DFT results

crystal; space group; case; theory; remark; result; experiment
Pu2O3; P-3m1; -; r²SCAN; -; largest single-site spin moment (m_max) 4.961 μB; ordered moment = 0.6 μB (powder, for Pu, neutron diffraction below the Neel temperature of 19 K)
In2HfSe3; P21/m; Hf_i^× center, 48-atom supercell; LDA; -; largest single-site spin moment (m_max) 0.001 μB; -
CaVAs2O8(100); C2/m; t_film = 8.0 Å; r²SCAN; -; largest single-site spin moment (m_max) 0.296 μB; -
Mg4NiO5; C2/m; -; MVS; -; largest single-site spin moment (m_max) 1.662 μB; -
Li2SrSe2; P-3m1; Sr_i^× center, 30-atom supercell; vdW-DF2; -; largest single-site spin moment (m_max) 0.000 μB; -
SrNi2ZnF8(100); Cmmm; t_film = 10.2 Å; r²SCAN; -; largest single-site spin moment (m_max) 1.760 μB; -
Cs2VF6; Fm-3m; -; LDA+U; -; largest single-site spin moment (m_max) 1.031 μB; -
SrCrF4; I4/mcm; -; AM05+U; -; largest single-site spin moment (m_max) 3.754 μB; -
BaRuPtO6; P312; -; HISS; -; largest single-site spin moment (m_max) 1.724 μB; -
CuAu-I-type PtMn; -; -; r²SCAN; -; largest single-site spin moment (m_max) 4.115 μB; ordered moment = 4.3 μB (for Mn, neutron diffraction)
LiH2AsOF6; Imma; V_Li^× center, 44-atom supercell; HSE06; doubtful: differences from other cells or methods may come from unequal k-meshes, smearings or other settings; largest single-site spin moment (m_max) 0.220 μB; -
VSnS4; C2/m; 2D sheet, 2-layer slab; HSE06+D3(BJ); doubtful: the cells may be in different spin or electronic states, so their differences needn't come from the stated change; largest single-site spin moment (m_max) 1.118 μB; -
PbMn2Br6; C2/m; -; PBEsol+U+SOC; -; "largest single-site spin moment (m_max) 4.605 μB; largest magnitude of the atomic orbital moment μL 0.007 μB"; -
Pb2RuBiO6; -; (001) thin film, thickness: approx. 8 Å, indexing: ordered cell, substitution: Sr for outermost Pb; HISS; -; largest single-site spin moment (m_max) 1.765 μB; -
InCrO3; Pnma; -; PBEsol; not the ground state; largest single-site spin moment (m_max) 2.497 μB; ordered moment = 2.5 μB (for Cr, at 1.5 K, by neutron diffraction, on a polycrystal)
Fe2TiO5; C2/c; -; optB88-vdW; -; largest single-site spin moment (m_max) 3.698 μB; -
Mn2CoO6; C2/m; 2D sheet, 2-layer slab; HSEsol; not the ground state; largest single-site spin moment (m_max) 2.805 μB; -
SrCuCo2F8; Cmmm; -; PBEsol+SOC; -; "largest single-site spin moment (m_max) 2.756 μB; largest magnitude of the atomic orbital moment μL 0.200 μB"; -
CrSiTe3; R-3; 2D sheet, 2-layer slab; HSE06; -; largest single-site spin moment (m_max) 3.429 μB; -
infinite-layer LaNiO2; -; -; HSE06; -; largest single-site spin moment (m_max) 0.979 μB; -
VO2(010); P-1; t_film = 5.0 Å; HSE06; -; largest single-site spin moment (m_max) 1.538 μB; -
trirutile Ta2VO6; -; -; OFR2; not the ground state; largest single-site spin moment (m_max) 2.402 μB; -
monoclinic WO3; P21/c; Pb_W center (site 2 of 2), 1 out of 8; BEEF-vdW; -; largest single-site spin moment (m_max) 0.157 μB; -
Ti6WO12(10-11); R-3; t_film = 11.3 Å; HSE12; -; largest single-site spin moment (m_max) 0.723 μB; -
Rb2Co2NiS4(110); Fmmm; t_film = 9.8 Å; HSE06; -; largest single-site spin moment (m_max) 1.938 μB; -
scheelite-type USiO4; -; -; HISS; -; largest single-site spin moment (m_max) 1.716 μB; -
BaFeTeO6(11-20); P312; t_film = 10.2 Å; HSE06; -; largest single-site spin moment (m_max) 3.415 μB; -
AlNbO4; C2/c; H_i^× center, 24-atom supercell; r2SCAN+D3(BJ); doubtful: the result may have an error that comes from the set-up or the analysis; largest single-site spin moment (m_max) 0.496 μB; -
CaIr2O6; P-31m; (11-20) surface, 10.5 Å film; r²SCAN; -; largest single-site spin moment (m_max) 0.758 μB; -
MnSn4Te5(110); I4; t_film = 20.7 Å; r2SCAN+rVV10; not the ground state; largest single-site spin moment (m_max) 4.579 μB; -
MgMn2F6(10-11); R-3; t_film = 9.2 Å; PBEsol; -; largest single-site spin moment (m_max) 4.232 μB; -
Fe4ZnGa; C2/m; (110) surface, 3.5 Å film; HISS; doubtful: the result may have an error that comes from the set-up or the analysis; largest single-site spin moment (m_max) 3.064 μB; -